Benchmark for Ba3V4O13 (C2/c)

Volume
- calculated, GGA-PBEsol: 16.6 Å³/atom
- calculated, r2SCAN+rVV10: 16.44 Å³/atom
- calculated, PBE+D3: 16.9 Å³/atom
- calculated, r²SCAN: 16.88 Å³/atom
- calculated, HSE: 17.14 Å³/atom
- calculated, r2SCAN+U: 16.9 Å³/atom
- calculated, revPBE+D3: 17.04 Å³/atom
- calculated, r2SCAN+D3: 16.57 Å³/atom
- calculated, HSEsol: 16.45 Å³/atom
- calculated, HSE06+D3: 16.32 Å³/atom
- calculated, DFT-LDA: 15.76 Å³/atom
- calculated, r2SCAN+D4: 16.66 Å³/atom
- calculated, PBE0: 17.12 Å³/atom
- calculated, r2SCAN0: 16.69 Å³/atom
- lab: 16.68 Å³/atom (diffraction)

Static dielectric constant
- calculated, DFT-LDA: 9.92
- calculated, HSE: 10.4
- calculated, r2SCAN+D3: 9.64
- calculated, r2SCANh: 9.58
- calculated, r2SCAN0: 9.34
- calculated, r²SCAN: 9.72
- calculated, HSEsol: 9.76
- calculated, PBE+D3: 10.4
- calculated, r2SCAN+D4: 9.63
- calculated, revPBE+D3: 10.6
- calculated, HSE06+D3: 9.7
- calculated, r2SCAN+rVV10: 9.6
- calculated, PBE0: 10.2
- calculated, GGA-PBEsol: 10.4
- lab: 9.6 (polycrystal, microwave dielectric measurement)